Calculated properties

* titanium orthosilicate (TiSiO4) in Cmmm: DFT-PBEsol transverse speed of sound in a polycrystal 5.935 km/s, elastic Debye temperature 939.7 K
* NaLiHgTe2 in P-4m2: AM05 mean electron effective mass 0.08 m_e
* VSeTe, sheet, +3% uniaxial strain along a shortest lattice vector, other dimensions held: DFT-PBE electron affinity 5.04 eV
* InGaPAs in R3m, (0001) biaxial strain, ε_∥ = +1.5%, ε_⊥ = 0: DFT (LDA) mean distance to the nearest neighbour 2.467 Å, shortest distance from P to its first shell of neighbours 2.463 Å, longest distance from P to its first shell of neighbours 2.539 Å
* ordered Ge1.5Si1.5N4 in R3, -3.6% [0001] uniaxial strain, lateral dimensions fixed: HSE06@PBE calculated band gap 4.78 eV
* ordered Ta0.25Nb0.75Se2 in P2/m, biaxially strained by +1.5% in the (100) plane: DFT (r2SCAN) lattice constant a 5.804 Å, lattice constant b 3.543 Å, lattice constant c 13.32 Å, density 6.614 g/cm³, mean distance to the nearest neighbour 2.568 Å, shortest distance from Nb to its first shell of neighbours 2.567 Å
* Al4Se3S in P3m1, on the lattice of Ga4Se3S: PET-MAD-S 1.6+D3(BJ) (machine-learned potential) shear modulus (Hill average) 20.36 GPa, Young's modulus (Hill average) 51.42 GPa, elastic constant C11 107.7 GPa, elastic constant C12 31.93 GPa, elastic constant C13 14.12 GPa, elastic constant C33 37.92 GPa
* NaYBi6 in P4/mmm, at a pressure of 3 GPa: DFT-PBEsol change in volume -4.965 %
* α-diniobium carbide in Pnma, biaxially strained by +2.25% in the (001) plane: DFT-PBEsol lattice constant a 11.10 Å, lattice constant b 3.137 Å, lattice constant c 4.866 Å, density 7.756 g/cm³, mean distance to the nearest neighbour 2.182 Å, shortest distance from C to its first shell of neighbours 2.182 Å; vs experiment: unstrained Nb2C (phase not stated): density = 7.8 g/cm³
* AgCuTa2O6 in R32, +1% uniaxial deformation along [0001]: PET-OMat-S (machine-learned potential) energy relative to the unstrained cell 0.602 meV/atom, uniaxial stress, positive in tension 1.640 GPa
* Rb4MgMn3F12 in Im-3m: PBE+U lattice constant a 8.526 Å
* rock-salt calcium sulfide, biaxially strained by +1.5% in the (001) plane: DFT-PBE lowest optical phonon at the zone centre (negative if imaginary) 191.5 cm⁻¹, mean electronic relative permittivity 4.975, long-wavelength refractive index (mean over directions) 2.230, birefringence (extraordinary less ordinary index) 0.011
* ordered Mg0.5Zn0.5O in P3m1, +3% uniaxial deformation along [0001]: PET-MAD-S 1.6 (machine-learned potential) volume 11.9 Å³/atom
* ordered CrSe0.5Te0.5 in P4mm, +2.4% [100] uniaxial strain, lateral dimensions fixed: rev-vdW-DF2 mean distance to the nearest neighbour 2.475 Å, shortest distance from Cr to its first shell of neighbours 2.430 Å, longest distance from Cr to its first shell of neighbours 2.609 Å
* Hf2SiN4 in Fd-3m: DFT (r2SCAN) bulk modulus 257 GPa
* erbium tantalate (ErTaO4) in I-4m2: DFT-PBEsol volume 14.5 Å³/atom; vs experiment: ErTaO4 (P2/c): volume = 12.17 Å³/atom (diffraction)
* beta-bismuth monoiodide in C2/m, biaxially strained by +3.6% in the (100) plane: r²SCAN+D3(BJ) (remark: doubtful) hole mass (harmonic mean over directions) 0.358 m_e
* Ba3EuF8 in P4mm: PBE+U volume 18.0 Å³/atom
* Sc2InGaO6 in R3, ordered, space group R3, 100% unlike pairs: MACE-MPA-0 (machine-learned potential) energy relative to the R3 order with 54% unlike pairs 6.252 meV/atom
* cinnabar-phase cadmium telluride, biaxially strained by -3% in the (10-10) plane: DFT-PBE mean in-plane stress, positive in tension -2.102 GPa
* BaCaZr2O6 in P4/mmm, relaxed from P4/mmm polymorph 1: DFT-PBEsol volume 14.3 Å³/atom
* FeB-type titanium monoboride, biaxially strained by +2% in the (001) plane: DFT-PBEsol density of states within about 0.2 eV of the Fermi level 0.510 states/eV per atom, energy relative to the unstrained cell 12.34 meV/atom, mean in-plane stress, positive in tension 10.20 GPa
* FeCo4 in C2/m, +1% uniaxial deformation along [100]: MEAM (force field) energy relative to the unstrained cell 0.999 meV/atom, uniaxial stress, positive in tension 2.800 GPa
* B1 silicon carbide: non-SCC DFTB (tight binding) volume 11.4 Å³/atom; vs experiment: SiC (R3m): volume = 10.35 Å³/atom (diffraction)